Simulation summary

A15 Ta3Au (#223) by optB88-vdW => calculated energy band gap 0.00 eV; vs experimental value: band gap 0 eV (A15, a metal, no gap)
4H-SnSe2 by LDA (VWN) => calculated energy band gap 0.33 eV; vs experimental value: SnSe2 (CdI2 type (C6), P-3m1): band gap 1.0 eV (indirect)
orthorhombic NbW2MoB4 (#38) by HSE => calculated energy band gap 0.00 eV
LaYTl2Te4 (P2/m) by DSH => calculated energy band gap 1.30 eV
tetragonal Cd3SnSe4 (#121), -1% uniaxial strain along [100] by HSE => calculated energy band gap 1.59 eV
CaSe (P63/mmc) by HSE => calculated energy band gap 3.43 eV; vs experimental value: CaSe (NaCl type, Fm-3m): band gap 3.85 eV (single crystal, 2 K, indirect, X conduction band to Gamma valence band)
orthorhombic CuC2N3 (#63) by r²SCAN => calculated energy band gap 2.71 eV
rhombohedral ZrTaC (#160), on the lattice of TiTaC by HSE => calculated energy band gap 0.00 eV
rhombohedral GaSb3STe5 (#160), at 1 GPa by rVV10 => calculated energy band gap 0.00 eV
BeZn3S2Se2 (Pm) by rSCAN => calculated energy band gap 2.33 eV
Zn6TiO8 (Fm-3m) by GGA-PBEsol => calculated energy band gap 1.36 eV
chalcopyrite CuAlSe2 (#122), +1.5% uniaxial strain along [110] by HSE => calculated energy band gap 2.24 eV; vs experimental value: unstrained CuAlSe2 (chalcopyrite, I-42d): band gap 2.71 eV
cubic In8P7As (#216) by AM05 => calculated energy band gap 0.44 eV
triclinic SnGe3O4 (#1), +1.5% biaxial strain in the (001) plane by HSE => calculated energy band gap 2.36 eV
hexagonal Mg3Y3CuSi2 (#189) by WC => calculated energy band gap 0.00 eV
Ba4AsBr5 (Immm) by LAK => calculated energy band gap 1.82 eV
rhombohedral In2Al2P3As (#160), +2% uniaxial strain along [0001], other dimensions held by HSE => calculated energy band gap 1.53 eV
cubic BaSrMgMoO6 (#216) by HSE => calculated energy band gap 3.54 eV
tetragonal NaLiSc2Te4 (#82) by HISS => calculated energy band gap 2.97 eV
rhombohedral HfSi5C6 (#146), -3% biaxial strain in the (0001) plane by HSE => calculated energy band gap 2.32 eV
HfPt3S8 (P-3m1) by DFT-LDA => calculated energy band gap 0.27 eV
cubic LiScPtSn (#216), +1% biaxial strain in the (001) plane by DFT-LDA => calculated energy band gap 0.88 eV
chalcopyrite BeSiN2, +2% biaxial strain in the (110) plane by mBJ => calculated energy band gap 5.05 eV
monoclinic BaAgBiS3 (#11) by SCAN+rVV10 => calculated energy band gap 1.20 eV
hexagonal LiGeN (#186) by DD-r2SCANH => calculated energy band gap 2.56 eV
NiC2N2S2 (C2/m) by HSE => calculated energy band gap 2.76 eV; vs experimental value: band gap 2.5 eV (powder, diffuse reflectance)
BaSrLaRuO6 (R3), +3% uniaxial strain along [11-20], other dimensions held by HSE (remark: not the ground state) => calculated energy band gap 2.29 eV
cubic ZrPdNiAl (#216) by HSE => calculated energy band gap 0.00 eV
SrAg2Te2 (Fmmm) by GGA-PBEsol => calculated energy band gap 0.43 eV
CsRbAuBi (Ama2) by evGW0@PBEsol => calculated energy band gap 1.54 eV
tetragonal V8Pd (#139) by r2SCAN+SOC => calculated energy band gap 0.00 eV
tetragonal Cd2GeS4 (#121) by r2SCAN0 => calculated energy band gap 4.03 eV